wurtzite ZnS in P63mc (+3% shear strain between [0001] and [11-20]) was studied in PBEsol on HSE06 bands + SOC, where its μn (directional avg., T = 300 K) equals 437.4 cm²/(V s) and its hole mobility at 300 K averaged over x, y and z equals 45.31 cm²/(V s). Measurements on unstrained ZnS (cubic, F-43m) find an electron mobility of 165 cm²/(V s) (300 K). Measurements on unstrained ZnS (β, zincblende, F-43m) find a hole mobility of 10 cm²/(V s).
2H-tungsten disulfide (+2% [1-100] uniaxial strain) was studied in PBEsol on HSE06 bands + SOC, where its μn (directional avg., T = 300 K) equals 299.3 cm²/(V s), its electron mobility μe in the loading direction at T = 300 K equals 421.4 cm²/(V s), its electron mobility μe at 300 K averaged over directions normal to the stress axis equals 238.2 cm²/(V s), its hole mobility at 300 K averaged over x, y and z equals 1053 cm²/(V s), its longitudinal hole mobility μh (along the stress, T = 300 K) equals 1441 cm²/(V s) and its μp (⊥ stress, avg., 300 K) equals 859.5 cm²/(V s).
Within PBEsol on HSE06 bands + SOC, Ca2 Mg1 S3 in P-3m1 is found to have a μn (directional avg., T = 300 K) of 70.51 cm²/(V s), an electron mobility (⊥ c, 300 K) of 72.09 cm²/(V s) and a μe,∥c (300 K) of 67.34 cm²/(V s).
GeSi3 in R3m (+1.6% biaxial strain in the (0001) plane) was studied in PBEsol on HSE06 bands + SOC (remark: doubtful), where its μn (directional avg., T = 300 K) equals 803.1 cm²/(V s), its average electron mobility μe parallel to the strain plane at 300 K equals 891.9 cm²/(V s), its μe at 300 K (⊥ strained plane) equals 625.4 cm²/(V s), its hole mobility at 300 K averaged over x, y and z equals 1855 cm²/(V s), its ⟨μh⟩ in the strained plane (300 K) equals 686.3 cm²/(V s) and its hole mobility perpendicular to the strained plane at 300 K equals 4193 cm²/(V s).
C2 Hf1 Si1 in P3m1 (-1% [0001] uniaxial strain) was studied in PBEsol on HSE06 bands + SOC (remark: doubtful), where its μn (directional avg., T = 300 K) equals 618.2 cm²/(V s) and its electron mobility μe at 300 K averaged over directions normal to the stress axis equals 858.6 cm²/(V s).
Sc2GaAlN4 in C2/m (at 2 GPa) was studied in PBEsol on HSE06 bands + SOC, where its μn (directional avg., T = 300 K) equals 368.6 cm²/(V s) and its hole mobility at 300 K averaged over x, y and z equals 183.3 cm²/(V s).
Al2 In1 N4 Y1 in I-4 was studied in PBEsol on HSE06 bands + SOC, where its μn (directional avg., T = 300 K) equals 485.4 cm²/(V s), its electron mobility (⊥ c, 300 K) equals 530.6 cm²/(V s), its μe,∥c (300 K) equals 395.0 cm²/(V s), its average electron mobility μe parallel to the strain plane at 300 K equals 530.6 cm²/(V s) and its μe at 300 K (⊥ strained plane) equals 395.0 cm²/(V s).
Within PBEsol on HSE06 bands + SOC, Al3 As1 Sb2 in P3m1 (external pressure of 2 GPa) is found to have a μn (directional avg., T = 300 K) of 2421 cm²/(V s), an electron mobility (⊥ c, 300 K) of 2709 cm²/(V s), a μe,∥c (300 K) of 1843 cm²/(V s), a hole mobility at 300 K averaged over x, y and z of 813.4 cm²/(V s), a hole mobility perpendicular to the c axis at 300 K of 1122 cm²/(V s) and a hole mobility along the c axis at 300 K of 195.4 cm²/(V s).
Al1 Ga1 P2 in P-4m2 (shear strain of +2.25% between the [100] and [001] directions) was studied in PBEsol on HSE06 bands + SOC, where its μn (directional avg., T = 300 K) equals 254.4 cm²/(V s) and its hole mobility at 300 K averaged over x, y and z equals 225.6 cm²/(V s).
Within PBEsol on HSE06 bands + SOC, 1T-hafnium diselenide (external pressure of 6 GPa) is found to have a μn (directional avg., T = 300 K) of 70.99 cm²/(V s), an electron mobility (⊥ c, 300 K) of 83.10 cm²/(V s), a μe,∥c (300 K) of 46.78 cm²/(V s), a hole mobility at 300 K averaged over x, y and z of 169.4 cm²/(V s), a hole mobility perpendicular to the c axis at 300 K of 110.7 cm²/(V s) and a hole mobility along the c axis at 300 K of 286.8 cm²/(V s). When HfSe2 (P-3m1) is measured, the electron mobility is 1.589 cm²/(V s) (single crystal, Hall mobility, n-type, iodine-transported crystal, Hall effect).
Within PBEsol on HSE06 bands + SOC, In1 N4 Sc3 in Pm-3m (-3% [111] uniaxial strain) is found to have a μn (directional avg., T = 300 K) of 372.0 cm²/(V s), an electron mobility μe in the loading direction at T = 300 K of 378.9 cm²/(V s), an electron mobility μe at 300 K averaged over directions normal to the stress axis of 368.6 cm²/(V s), a hole mobility at 300 K averaged over x, y and z of 235.1 cm²/(V s), a longitudinal hole mobility μh (along the stress, T = 300 K) of 223.9 cm²/(V s) and a μp (⊥ stress, avg., 300 K) of 240.7 cm²/(V s).
Within PBEsol on HSE06 bands + SOC, SrSiO3 in Pm-3m (-1.5% uniaxial strain along [110]) is found to have a μn (directional avg., T = 300 K) of 333.0 cm²/(V s), an electron mobility μe in the loading direction at T = 300 K of 327.3 cm²/(V s) and an electron mobility μe at 300 K averaged over directions normal to the stress axis of 335.8 cm²/(V s).
Within PBEsol on HSE06 bands + SOC, chalcopyrite ZnSnN2 in I-42d (-1% uniaxial strain along [001]) is found to have a μn (directional avg., T = 300 K) of 2418 cm²/(V s), an electron mobility μe in the loading direction at T = 300 K of 2467 cm²/(V s), an electron mobility μe at 300 K averaged over directions normal to the stress axis of 2393 cm²/(V s), a hole mobility at 300 K averaged over x, y and z of 64.58 cm²/(V s), a longitudinal hole mobility μh (along the stress, T = 300 K) of 67.75 cm²/(V s) and a μp (⊥ stress, avg., 300 K) of 62.99 cm²/(V s). In experiments on ZnSnN2 (amorphous), the electron mobility is 5.54 cm²/(V s) (nanostructure, film, 8.4e+18 carriers per cm³, Hall mobility, n-type, annealed at 350 °C, X-ray amorphous, nanocrystalline, Hall effect).
Within PBEsol on HSE06 bands + SOC, Mg1 O3 Zn2 in Immm is found to have a μn (directional avg., T = 300 K) of 295.1 cm²/(V s).
Au1 H2 Li1 in R-3m (+1.5% [0001] uniaxial strain) was studied in PBEsol on HSE06 bands + SOC, where its μn (directional avg., T = 300 K) equals 1412 cm²/(V s), its electron mobility μe in the loading direction at T = 300 K equals 341.8 cm²/(V s) and its electron mobility μe at 300 K averaged over directions normal to the stress axis equals 1948 cm²/(V s).
As2 Ba1 Ca1 in P-6m2 was studied in PBEsol on HSE06 bands + SOC, where its μn (directional avg., T = 300 K) equals 161.5 cm²/(V s), its electron mobility (⊥ c, 300 K) equals 82.32 cm²/(V s), its μe,∥c (300 K) equals 319.8 cm²/(V s), its hole mobility at 300 K averaged over x, y and z equals 43.65 cm²/(V s), its hole mobility perpendicular to the c axis at 300 K equals 41.37 cm²/(V s) and its hole mobility along the c axis at 300 K equals 48.22 cm²/(V s).
Be1 S1 Te1 Zn1 in R3m was studied in PBEsol on HSE06 bands + SOC, where its μn (directional avg., T = 300 K) equals 116.1 cm²/(V s), its electron mobility (⊥ c, 300 K) equals 98.96 cm²/(V s), its μe,∥c (300 K) equals 150.5 cm²/(V s), its electron mobility μe in the loading direction at T = 300 K equals 150.5 cm²/(V s), its electron mobility μe at 300 K averaged over directions normal to the stress axis equals 98.96 cm²/(V s) and its hole mobility at 300 K averaged over x, y and z equals 188.5 cm²/(V s).
CuAu-ordered GaAlN2 (external pressure of 5 GPa) was studied in PBEsol on HSE06 bands + SOC, where its μn (directional avg., T = 300 K) equals 966.5 cm²/(V s), its electron mobility (⊥ c, 300 K) equals 1064 cm²/(V s), its μe,∥c (300 K) equals 771.3 cm²/(V s), its hole mobility at 300 K averaged over x, y and z equals 71.35 cm²/(V s), its hole mobility perpendicular to the c axis at 300 K equals 75.55 cm²/(V s) and its hole mobility along the c axis at 300 K equals 62.95 cm²/(V s). When Al0.5Ga0.5N (alloy, P63mc) is measured, the electron mobility is 74 cm²/(V s) (film, 4.4e+18 carriers per cm³, n-type, Si-In co-doped) and the electron mobility is 33.6 cm²/(V s) (film, doped, 1.4e+18 carriers per cm³, 295 K, Hall mobility, van der Pauw Hall effect). When Al0.5Ga0.5N (alloy, wurtzite, P63mc) is measured, the hole mobility is 2.7 cm²/(V s) (film, 2.2e+17 carriers per cm³, p-type, Mg-doped, on AlN/sapphire template).
Cd1 Mg1 S2 in P-4m2 was studied in PBEsol on HSE06 bands + SOC, where its μn (directional avg., T = 300 K) equals 249.0 cm²/(V s), its electron mobility (⊥ c, 300 K) equals 251.3 cm²/(V s), its μe,∥c (300 K) equals 244.4 cm²/(V s), its hole mobility at 300 K averaged over x, y and z equals 19.16 cm²/(V s), its hole mobility perpendicular to the c axis at 300 K equals 20.20 cm²/(V s) and its hole mobility along the c axis at 300 K equals 17.09 cm²/(V s).
In2 N4 Sc1 Y1 in Pmm2 (-1% [001] uniaxial strain) was studied in PBEsol on HSE06 bands + SOC, where its μn (directional avg., T = 300 K) equals 503.6 cm²/(V s), its electron mobility μe in the loading direction at T = 300 K equals 684.8 cm²/(V s) and its electron mobility μe at 300 K averaged over directions normal to the stress axis equals 413.0 cm²/(V s).
Within PBEsol on HSE06 bands + SOC, Al3P2Sb in I-4m2 (+2% biaxial strain in the (001) plane) is found to have a μn (directional avg., T = 300 K) of 410.8 cm²/(V s), an average electron mobility μe parallel to the strain plane at 300 K of 564.0 cm²/(V s), a μe at 300 K (⊥ strained plane) of 104.4 cm²/(V s), a hole mobility at 300 K averaged over x, y and z of 451.2 cm²/(V s), a ⟨μh⟩ in the strained plane (300 K) of 555.1 cm²/(V s) and a hole mobility perpendicular to the strained plane at 300 K of 243.4 cm²/(V s).
S1 Se1 Zn2 in R3m ((0001) biaxial strain, ε = +1%) was studied in PBEsol on HSE06 bands + SOC, where its μn (directional avg., T = 300 K) equals 489.3 cm²/(V s), its average electron mobility μe parallel to the strain plane at 300 K equals 493.6 cm²/(V s), its μe at 300 K (⊥ strained plane) equals 480.5 cm²/(V s), its hole mobility at 300 K averaged over x, y and z equals 69.32 cm²/(V s), its ⟨μh⟩ in the strained plane (300 K) equals 91.19 cm²/(V s) and its hole mobility perpendicular to the strained plane at 300 K equals 25.58 cm²/(V s).
Within PBEsol on HSE06 bands + SOC, Ga1 In1 S1 Se1 in P3m1 ((0001) biaxial strain, ε = -1.5%) is found to have a μn (directional avg., T = 300 K) of 533.0 cm²/(V s), an average electron mobility μe parallel to the strain plane at 300 K of 502.3 cm²/(V s), a μe at 300 K (⊥ strained plane) of 594.5 cm²/(V s), a hole mobility at 300 K averaged over x, y and z of 65.78 cm²/(V s), a ⟨μh⟩ in the strained plane (300 K) of 22.16 cm²/(V s) and a hole mobility perpendicular to the strained plane at 300 K of 153.0 cm²/(V s).
Within PBEsol on HSE06 bands + SOC, Ga1 O1 P1 Sr1 in P3m1 is found to have a μn (directional avg., T = 300 K) of 111.0 cm²/(V s), an electron mobility (⊥ c, 300 K) of 145.4 cm²/(V s), a μe,∥c (300 K) of 42.12 cm²/(V s), a hole mobility at 300 K averaged over x, y and z of 69.81 cm²/(V s), a hole mobility perpendicular to the c axis at 300 K of 96.38 cm²/(V s) and a hole mobility along the c axis at 300 K of 16.68 cm²/(V s).
MgZnSe2 in P3m1 (-3% uniaxial strain along [0001]) was studied in PBEsol on HSE06 bands + SOC, where its μn (directional avg., T = 300 K) equals 408.5 cm²/(V s), its electron mobility μe in the loading direction at T = 300 K equals 344.0 cm²/(V s), its electron mobility μe at 300 K averaged over directions normal to the stress axis equals 440.8 cm²/(V s), its hole mobility at 300 K averaged over x, y and z equals 42.30 cm²/(V s), its longitudinal hole mobility μh (along the stress, T = 300 K) equals 72.23 cm²/(V s) and its μp (⊥ stress, avg., 300 K) equals 27.33 cm²/(V s).
Ba2 S1 Te1 in R-3m was studied in PBEsol on HSE06 bands + SOC, where its μn (directional avg., T = 300 K) equals 42.29 cm²/(V s), its electron mobility (⊥ c, 300 K) equals 42.80 cm²/(V s) and its μe,∥c (300 K) equals 41.26 cm²/(V s).
Mg1 Se2 Sr1 in R3m was studied in PBEsol on HSE06 bands + SOC, where its μn (directional avg., T = 300 K) equals 37.68 cm²/(V s), its electron mobility (⊥ c, 300 K) equals 38.59 cm²/(V s), its μe,∥c (300 K) equals 35.85 cm²/(V s), its hole mobility at 300 K averaged over x, y and z equals 32.60 cm²/(V s), its hole mobility perpendicular to the c axis at 300 K equals 13.34 cm²/(V s) and its hole mobility along the c axis at 300 K equals 71.12 cm²/(V s).
Within PBEsol on HSE06 bands + SOC, GaAlAs2 in P3m1 is found to have a μn (directional avg., T = 300 K) of 3796 cm²/(V s), an electron mobility (⊥ c, 300 K) of 4352 cm²/(V s), a μe,∥c (300 K) of 2684 cm²/(V s), an average electron mobility μe parallel to the strain plane at 300 K of 4352 cm²/(V s), a μe at 300 K (⊥ strained plane) of 2684 cm²/(V s) and a hole mobility at 300 K averaged over x, y and z of 413.7 cm²/(V s).
Ga1 N2 Sc1 in R-3m was studied in PBEsol on HSE06 bands + SOC (remark: doubtful), where its μn (directional avg., T = 300 K) equals 256.7 cm²/(V s), its electron mobility (⊥ c, 300 K) equals 248.8 cm²/(V s), its μe,∥c (300 K) equals 272.4 cm²/(V s), its hole mobility at 300 K averaged over x, y and z equals 109.1 cm²/(V s), its hole mobility perpendicular to the c axis at 300 K equals 47.15 cm²/(V s) and its hole mobility along the c axis at 300 K equals 233.0 cm²/(V s).
Ca2 Se1 Te1 in R-3m was studied in PBEsol on HSE06 bands + SOC, where its μn (directional avg., T = 300 K) equals 76.15 cm²/(V s), its electron mobility (⊥ c, 300 K) equals 76.67 cm²/(V s), its μe,∥c (300 K) equals 75.12 cm²/(V s), its hole mobility at 300 K averaged over x, y and z equals 62.79 cm²/(V s), its hole mobility perpendicular to the c axis at 300 K equals 76.77 cm²/(V s) and its hole mobility along the c axis at 300 K equals 34.84 cm²/(V s).
Mg2OS in Pmmn (+0.8% biaxial strain in the (001) plane) was studied in PBEsol on HSE06 bands + SOC, where its μn (directional avg., T = 300 K) equals 79.33 cm²/(V s), its average electron mobility μe parallel to the strain plane at 300 K equals 85.92 cm²/(V s) and its μe at 300 K (⊥ strained plane) equals 66.15 cm²/(V s).
Ge1 Te2 Zn1 in P3m1 was studied in PBEsol on HSE06 bands + SOC, where its μn (directional avg., T = 300 K) equals 212.9 cm²/(V s), its electron mobility (⊥ c, 300 K) equals 255.3 cm²/(V s), its μe,∥c (300 K) equals 128.0 cm²/(V s), its hole mobility at 300 K averaged over x, y and z equals 69.41 cm²/(V s), its hole mobility perpendicular to the c axis at 300 K equals 85.06 cm²/(V s) and its hole mobility along the c axis at 300 K equals 38.11 cm²/(V s).